Task: estimate the HSE06@PBE result for the (11-20) facet of ordered Ge0.75Si0.25 in R3m (hydrogen-terminated film, 9.8 Å thick).
Answer: E_vac − E_CBM 3.13 eV

Q: What does PBE+D3(BJ) give for a two-dimensional crystal of ordered Mo0.25W0.75S2 in R3m (1-layer-thick film)?
A: The CBM effective mass is 0.42 m_e.

Task: estimate the PET-MAD-S 1.6 (machine-learned potential) result for the (001) facet of tin disulfide in Fd-3m (thickness t = 10.6 Å).
Answer: surface energy 0.42 J/m^2

Task: estimate the PBEsol result for In5GaAl2P6Sb2 in Fmm2.
Answer: E_form -0.22 eV/atom

Task: estimate the r2SCAN+D3(BJ) result for the (010) surface of CdSbS2Br in C2/m (5.9 Å film).
Answer: ionization potential 5.99 eV

Q: What does LDA give for MgHf2O5 in Cmcm?
A: The theoretical smallest direct gap is 4.778 eV.

Q: What does PBE give for the (111) facet of fluorite cadmium fluoride in Fm-3m (thickness t = 9.5 Å)?
A: The theoretical smallest direct gap is 3.403 eV.
In the lab, bulk CdF2 (Fm-3m) shows a smallest direct gap of 8.4 eV.

Task: estimate the PBEsol result for the (110) surface of rock-salt ZrN in Fm-3m (9.7 Å film).
Answer: electronic DOS in a window of about ±0.2 eV centered on the Fermi energy 0.362 states/eV per atom

Task: estimate the LDA result for Ti2IrPtSi4 in Pm (biaxially strained by +1.5% in the ordered crystal's own (100) plane).
Answer: cell length a 4.983 Å, lattice constant b 3.988 Å and lattice constant c 5.664 Å

Task: estimate the PBE+D3(BJ) result for InGaSSe in R3m.
Answer: lowest zone-center optical phonon frequency (negative if imaginary) 52.66 cm^-1

Q: What does LDA give for tin antimonide in P4/mmm (remark: doubtful)?
A: The avg. Fermi velocity vF is 11.37 10⁵ m/s.

Q: What does vdW-DF-cx+U give for a Fe_Ga center (next to 1 As and 3 Sb) in Ga2AlAs2Sb in P3m1 (on 1 of 8 sublattice sites) (remark: doubtful: the moment doesn't fit the electron count, so bands are partly filled on this k-mesh)?
A: The cell spin magnetic moment is 3.22 μ_B and the largest local spin magnetic moment μ_spin is 3.114 μ_B.

Task: estimate the PBE result for HgLi3 in Fm-3m.
Answer: theoretical energy gap 0.00 eV

Task: estimate the MS2 result for ordered Si0.5Ge0.5 in Iba2.
Answer: electronic DOS in a window of about ±0.4 eV centered on the Fermi energy 0.075 states/eV per atom

Q: What does LDA give for L10 NiCu in P4/mmm?
A: The avg. Fermi velocity vF is 3.061 10⁵ m/s.

Task: estimate the PBE result for the (11-20) facet of GeSiCSn in R3m (thickness t = 11.2 Å) (remark: doubtful: it includes the strain energy of another functional's geometry).
Answer: surface energy 1.01 J/m^2

Q: What does r2SCAN+SOC give for a neutral V_Sb center (site 2 of 5) in In2Ga4AsSb5 in Pm (24-site supercell)?
A: The electronic DOS in a window of about ±0.4 eV centered on the Fermi energy is 0.145 states/eV per atom.

Q: What does PBEsol give for a neutral Nb vacancy (next to 4 C and 2 O) in Nb2OC in Imm2 (36-atom cell, from the pure elements)?
A: The energy of formation is 4.05 eV.

Q: What does PBEsol give for a neutral Al_Ga center (site 1 of 4) in Ga2AlN3 in P3m1 (48-site supercell)?
A: The mean outward displacement of first-shell atoms from the defect site is -0.043 Å and the largest displacement of a host atom is 0.053 Å.

Task: estimate the MACE-MPA-0+D3(BJ) (machine-learned potential) result for magnesium metasilicate in C2/m.
Answer: lowest zone-center optical phonon frequency (negative if imaginary) 164.9 cm^-1

Task: estimate the PBEsol result for the (11-20) surface of PdAu in R-3m (7.1 Å film).
Answer: vacuum work function 5.00 eV

Q: What does r²SCAN give for the (101) facet of Y2BiO2 in I4/mmm (thickness t = 7.4 Å)?
A: The vacuum work function is 2.73 eV.

Q: What does PBE give for Sr3VRuO7 in I4mm (remark: doubtful)?
A: The electronic DOS in a window of about ±0.4 eV centered on the Fermi energy is 0.380 states/eV per atom.

Task: estimate the PBE result for the (100) facet of CaPd2Ge2 in I4/mmm (thickness t = 8.7 Å).
Answer: surface energy 0.92 J/m^2